Computed values

Q: What does MACE-MPA-0+D3(BJ) (machine-learned potential) give for ordered In$_{0.5}$Ga$_{0.5}$S$_{0.5}$Se$_{0.5}$ (space group R3m) (+3% uniaxial strain along [11-20])?
A: The volume is 26.5 Å³/atom.

Task: estimate the DFT (PBEsol) result for Zr3Ni3Sb4 (space group I-43d).
Answer: volume 18.3 Å³/atom
As measured, it has a volume of 18.60 Å³/atom (295 K, diffraction).

Task: estimate the DFT (PBE) result for corundum-type Mn$_2$O$_3$.
Answer: volume 10.1 Å³/atom
When Mn2O3 (Ia-3) is measured, the volume is 10.43 Å³/atom (diffraction).

Task: estimate the DFT (PBE) result for ordered ZnS$_{0.875}$Se$_{0.125}$ (space group Pm) (-1.5% uniaxial strain along [010]).
Answer: volume 20.5 Å³/atom

Q: What does MACE-MPA-0 (machine-learned potential) give for ordered Ga$_{0.5}$Al$_{0.5}$Sb (space group P3m1)?
A: The volume is 29.9 Å³/atom.

Q: What does rev-vdW-DF2 give for Ni$_2$AuGe (space group Fm$\bar{3}$m) (at 3 GPa)?
A: The volume is 13.1 Å³/atom.

Task: estimate the vdW-DF result for Li$_2$RhAl (space group F$\bar{4}$3m) (+3.6% uniaxial strain along [110]).
Answer: volume 14.4 Å³/atom
In the lab, unstrained Li2RhAl (F-43m) shows a volume of 13.57 Å³/atom (diffraction).

Q: What does DFT (PBEsol) give for zinc-blende ZnS (space group F$\bar{4}$3m) (at 6 GPa)?
A: The volume is 18.0 Å³/atom.
In experiments on ZnS (F-43m) at ambient pressure, the volume is 19.78 Å³/atom (diffraction).